Formula, Space group, System, expt., Functional, Remark, Result
LiMnNbO₄, "P4₃22, tetragonal", -, -, r2SCAN, not the ground state; doubtful: it includes the strain energy of another functional's geometry, ΔE_f -2.52 eV per atom
CuCoNiAl, "F4̄3m, cubic", -, -, PW91, not the ground state; doubtful: it includes the strain energy of another functional's geometry, ΔE_f -0.18 eV per atom
Mo₃ReS₈, "P6̄m2, hexagonal", at 1.5 GPa, -, LDA, -, electronic density of states near the Fermi level (within about 0.4 eV) 0.246 states/eV per atom
NiIn2O4, I4/mmm, on the lattice of NiY2O4, -, r²SCAN+rVV10, -, magnetic moment per atom 0.24 μB/atom
BaHgGeSe₄, "Ama2, orthorhombic", -, "volume 29.65 Å³/atom (153 K, diffraction)", r2SCAN, -, mean atomic volume 30.7 Å³/atom
L10 NiCu, -, -1.6% biaxial strain in the (001) plane, -, PBEsol, -, lowest optical phonon frequency at Γ (imaginary shown as negative) 193.6 cm-1
4H-ZnS, -, started as P63mc (form 1), "ZnS (sphalerite, F-43m): formation enthalpy -205.98 kJ/mol, or -1.0674 eV/atom (298.15 K)", PBE+D4, doubtful: it includes the strain energy of another functional's geometry, ΔE_f -0.94 eV per atom
YBi₂FeO₆, "R3, rhombohedral", on the lattice of LaBi2FeO6, -, PBE, -, average nearest-neighbor distance ⟨d_NN⟩ 2.131 Å; average distance from the Y site to its 6 nearest neighbors 2.304 Å
CdZnSeTe, P3m1, +1.6% uniaxial strain along [11-20], -, PBEsol, -, strain energy per atom 1.122 meV/atom; applied uniaxial stress (σ > 0 for tension) 0.825 GPa
AlTiO₃, "P3m1, trigonal", -, -, PBE, -, maximum site-projected spin moment 1.004 μB
alpha-PbO2-type TiO₂, -, -, "TiO2 (rutile, P42/mnm): formation enthalpy -944 kJ/mol (298 K)", PBEsol, doubtful: it includes the strain energy of another functional's geometry, ΔE_f -3.13 eV per atom
ordered CsSn₀.₅Ge₀.₅I₃, "P4/m, tetragonal", -3% uniaxial strain along [001], -, SevenNet-l3i5 (machine-learned potential), -, strain energy per atom 4.348 meV/atom; applied uniaxial stress (σ > 0 for tension) -1.100 GPa
Sr2ZrVO6, P4/mmm, +4.5% biaxial strain in the (001) plane, -, HSE06, -, maximum site-projected spin moment 0.839 μB
HfSnSi2O8, I-4m2, -, -, MACE-MPA-0 (machine-learned potential), without LO-TO splitting, ω_max(Γ) 963 cm-1
GaVGe₂, "R3m, rhombohedral", on the lattice of InVGe2, -, r2SCAN, -, electronic density of states near the Fermi level (within about 0.2 eV) 0.482 states/eV per atom; average Fermi velocity 4.411 10⁵ m/s
SnWO₅, "Pm, monoclinic", -, -, WC, doubtful, electron band mass 0.46 m_0